DFT results

SevenNet-l3i5 (machine-learned potential) gives SrPtSn3 [Fmm2, no. 42] a volume per atom of 27.1 A^3/atom.
PET-OMAD-S+D3(BJ) (machine-learned potential) predicts that InAl3Te2S2 [Cm] has a volume per atom of 24.8 A^3/atom.
SevenNet-l3i5 (machine-learned potential) predicts that Mg3ZnO4 [P4/nmm] has a volume per atom of 9.8 A^3/atom.
PET-OMAD-S (machine-learned potential) predicts that Be2SnPbSb4 [I-4] has a volume per atom of 28.0 A^3/atom.
r2SCAN meta-GGA gives Cs2HfBr5I [I4mm] a volume per atom of 38.4 A^3/atom.
DFT (PBEsol) predicts that V7Ge [I4/mmm, no. 139] has a volume per atom of 13.1 A^3/atom.
DFT (PBEsol) predicts that WB2 [R-3m] has a volume per atom of 9.1 A^3/atom. In the lab, WB2 (P6/mmm) shows a volume of 8.03 Å³/atom (diffraction).
DFT (PBEsol) predicts that Rh5Pt4 [I4/mmm] has a volume per atom of 14.2 A^3/atom.
HSE06 hybrid DFT predicts that InAlPo2 [I4/mcm, no. 140] has a volume per atom of 32.7 A^3/atom.
SG4 predicts that Ba3Zn11 [Immm] has a volume per atom of 20.8 A^3/atom.
DFT (PBEsol) predicts that Ge2SnSiO8 [P-1, no. 2] has a volume per atom of 9.7 A^3/atom.
PET-OMAD-S (machine-learned potential) predicts that PtCuAl3 [P3m1, no. 156] has a volume per atom of 15.3 A^3/atom.
MACE-MPA-0 (machine-learned potential) gives Y2Sc4As3Te3 [P-1] a volume per atom of 24.4 A^3/atom.
PET-OMAD-S+D3(BJ) (machine-learned potential) gives BaBiAgSSe2 [Cmcm, no. 63] a volume per atom of 24.5 A^3/atom.
HSE06 hybrid DFT predicts that La4Ni6Pt2SiGe7 [I-42m, no. 121] has a volume per atom of 17.3 A^3/atom.
r2SCAN meta-GGA predicts that YAuAgGa [Imm2] has a volume per atom of 19.5 A^3/atom.
SevenNet-l3i5+D3(BJ) (machine-learned potential) predicts that NaTlO2 [I41/amd] has a volume per atom of 13.6 A^3/atom.
r2SCAN meta-GGA gives cadmoselite (cadmium(II) selenide) a volume per atom of 28.9 A^3/atom. Experimentally, CdSe (P63mc) has a volume of 28.05 Å³/atom (diffraction).
r2SCAN+rVV10 gives GeTe (germanium(II) telluride) [P2_12_12_1, no. 19] (remark: doubtful: it relaxed to a cell whose proportions differ from the given one's by over 8%) a volume per atom of 30.7 A^3/atom. When GeTe (Fm-3m) is measured, the volume is 27.16 Å³/atom (diffraction).
GAM predicts that BaMg2SbBi [Cm, no. 8] has a volume per atom of 35.7 A^3/atom.
r2SCAN+rVV10 predicts that CaMg4Pd2 [P4_2/mnm, no. 136] has a volume per atom of 20.8 A^3/atom.
HISS gives Co5NiAl6 [Immm, no. 71] (remark: doubtful) a volume per atom of 12.0 A^3/atom.
r2SCAN meta-GGA gives Ba6CaMg [I4/mmm, no. 139] (remark: doubtful: it relaxed to a cell whose proportions differ from the given one's by over 8%) a volume per atom of 57.4 A^3/atom.
r2SCAN meta-GGA gives CsGaBiH [P3m1, no. 156] a volume per atom of 30.1 A^3/atom.
HISS gives Pd2PtCu2 [Pm, no. 6] a volume per atom of 13.9 A^3/atom.
DFT (PBEsol) predicts that MgIn6Sn2 [P-3m1, no. 164] has a volume per atom of 25.4 A^3/atom.
PET-OMat-S (machine-learned potential) gives Ba3SrRhAu [Pmm2, no. 25] a volume per atom of 39.4 A^3/atom.
r2SCAN meta-GGA predicts that NbVB2 [I4_1md, no. 109] has a volume per atom of 10.3 A^3/atom.
PET-OMAD-S (machine-learned potential) gives Cu4SiGe [Imma] a volume per atom of 12.9 A^3/atom.
DFT (PBEsol) predicts that Sc4AgIn2Ga [R-3m, no. 166] has a volume per atom of 20.3 A^3/atom.
PET-OMAD-S+D3(BJ) (machine-learned potential) gives HfZrH4S4 [C2/m] a volume per atom of 16.8 A^3/atom.
DFT (PBEsol) predicts that MgHg4STe4 [Cm, no. 8] has a volume per atom of 32.5 A^3/atom.